{"compound": "Ga2B2N3As", "space_group": "Pmm2", "system": "at 2 GPa", "method": "GLLB-SC", "mean electron mass [m_e]": 0.62}
{"compound": "InGaAl4N6", "space_group": "P3m1", "system": "at 10 GPa", "method": "DFT (PBEsol)", "change in volume [%]": -4.781}
{"compound": "TaVSe5", "space_group": "I4mm", "system": "at 1.5 GPa", "method": "DFT (PBE)", "net moment [μB/atom]": 0.00}
{"compound": "Pb₂MgS₂Se", "space_group": "P3m1", "method": "DFT (PBEsol)", "calculated band gap [eV]": 0.35}
{"compound": "wurtzite ZnO", "method": "DFT (PBEsol)", "lowest optical phonon at the zone centre (negative if imaginary) [cm⁻¹]": 88.33}
{"compound": "otavite (CdCO3)", "space_group": "R-3c", "system": "+1.5% biaxial strain in the (0001) plane", "method": "DFT (PBEsol)", "mean electron mass [m_e]": 0.55}
{"compound": "OsCu3", "space_group": "P4/mmm", "method": "DFT (PBE)", "energy of formation [eV/atom]": 0.26}
{"compound": "ordered PdSn₀.₅Ge₀.₅", "space_group": "Pmn2₁", "method": "revPBE", "calculated band gap [eV]": 0.00}
{"compound": "Ge₂N₂O", "space_group": "Cmc2₁", "method": "PET-OMat-S+D3(BJ) (machine-learned potential)", "bulk modulus [GPa]": 62}
{"compound": "Pb₂GeSiO₈", "space_group": "Pm", "method": "DFT (PBEsol)", "mean distance from the Pb site to its 6 nearest neighbours [Å]": 2.148}
{"compound": "YInTe₂Cl₂", "system": "2D slab", "method": "hybrid DFT (HSE06)", "remark": "doubtful", "ionization energy [eV]": 6.28}
{"compound": "GaAlSe₃", "space_group": "Cm", "method": "MACE-MPA-0 (machine-learned potential)", "volume [Å³/atom]": 23.1}
{"compound": "LiAgIn2Se4", "space_group": "I-4", "method": "PBE+D3", "energy of formation [eV/atom]": -0.68}
{"compound": "RuWO₅", "space_group": "P4/mmm", "method": "hybrid DFT (HSE06)", "net moment [μB/atom]": 0.16}
{"compound": "ordered Ga₀.₅Al₁.₅O₃", "space_group": "R3̄", "system": "ordered R3̄ structure with 12% unlike-atom pairs", "method": "DFT (PBEsol)", "energy of formation [eV/atom]": -2.81}
{"compound": "LiCaP", "space_group": "P6̄2m", "system": "under biaxial strain of +1% in the (0001) plane", "method": "AM05", "calculated band gap [eV]": 1.30}
{"compound": "SnZnO2", "space_group": "P4mm", "method": "PBE+D3(BJ)", "hole mass (harmonic mean over directions) [m_e]": 1.192, "elastic constant C11 [GPa]": 90.74, "elastic constant C12 [GPa]": 83.94, "elastic constant C13 [GPa]": 9.59, "elastic constant C33 [GPa]": 20.30}
{"compound": "spinel HgCr₂S₄", "measured": "ordered moment 2.71 μB (for Cr, 4.2 K)", "method": "DFT (PBE)", "density of states within about 0.4 eV of the Fermi level [states/eV per atom]": 0.049, "spin polarisation near the Fermi level [%]": 39.06, "largest spin moment on one atom [μB]": 3.025}
{"compound": "In₂Ga₂P₃Sb", "space_group": "Amm2", "system": "under biaxial strain of +2% in the (010) plane", "method": "DFT (PBEsol)", "volume [Å³/atom]": 25.4}
{"compound": "Na₄CoSn₂", "space_group": "C2/m", "method": "DFT (PBE)", "net moment [μB/atom]": 0.00}
{"compound": "SnSe", "space_group": "P4₂/mmc", "system": "at the lattice parameters of PtSe", "method": "r²SCAN+rVV10", "remark": "doubtful", "density of states within about 0.2 eV of the Fermi level [states/eV per atom]": 0.474}
{"compound": "ordered Hf₀.₅Ti₀.₅N", "space_group": "P6̄m2", "system": "biaxially strained by -3% in the (101̄0) plane, cell otherwise fixed", "method": "DFT (PBE)", "net moment [μB/atom]": 0.12}
{"compound": "ordered In₀.₅Ga₀.₅Bi", "space_group": "P4̄m2", "method": "DFT (PBEsol)", "mean Fermi velocity [10⁵ m/s]": 6.338}
{"compound": "LiNbS₂", "space_group": "P6̄m2", "method": "DFT-LDA", "density of states within about 0.4 eV of the Fermi level [states/eV per atom]": 0.326}
{"compound": "vacancy-ordered double perovskite Cs₂PtCl₆", "measured": "optical gap 2.16 eV (powder)", "method": "GW (G0W0 from PBE)", "calculated band gap [eV]": 4.37}
{"compound": "Nb₂Ta₃Ru₃", "space_group": "R3̄m", "system": "at 12 gigapascals", "method": "DFT (PBE)", "volume [Å³/atom]": 16.0}
{"compound": "Cd5Pb3Te8", "space_group": "Cm", "method": "SCAN", "mean electron mass [m_e]": 0.23}
{"compound": "TiNiAl₂", "space_group": "Pmn2₁", "method": "PET-OMat-S (machine-learned potential)", "bulk modulus [GPa]": 124}
{"compound": "Mg₂YCSb", "space_group": "P4/mmm", "method": "DFT (r2SCAN)", "volume [Å³/atom]": 19.6}
{"compound": "CaZnFe₄O₈", "space_group": "R3m", "system": "[11̄00] axis strained uniaxially by -1.5%", "method": "DFT (PBE)", "remark": "doubtful: the cells may differ in a second way, such as a distortion that only some of them made, so their differences needn't come from the stated change", "density of states within about 0.4 eV of the Fermi level [states/eV per atom]": 0.458, "spin polarisation near the Fermi level [%]": -23.83, "largest spin moment on one atom [μB]": 3.645, "energy relative to the unstrained cell [meV/atom]": 0.220, "uniaxial stress, positive in tension [GPa]": -1.408}
{"compound": "Co₂NiSi₆", "space_group": "P3̄m1", "system": "under biaxial strain of +1.2% in the (112̄0) plane", "method": "DFT-LDA", "density of states within about 0.2 eV of the Fermi level [states/eV per atom]": 0.249}
{"compound": "ScAlB₂N₄", "space_group": "P1", "system": "ordered P1 structure with 67% unlike-atom pairs", "method": "MACE-MPA-0 (machine-learned potential)", "shear modulus (Hill average) [GPa]": 49.34, "Young's modulus (Hill average) [GPa]": 131.3, "highest zone-centre vibration of the computed cell [cm⁻¹]": 1180, "Poisson's ratio (Hill average)": 0.330, "longitudinal speed of sound in a polycrystal [km/s]": 8.336, "transverse speed of sound in a polycrystal [km/s]": 4.197}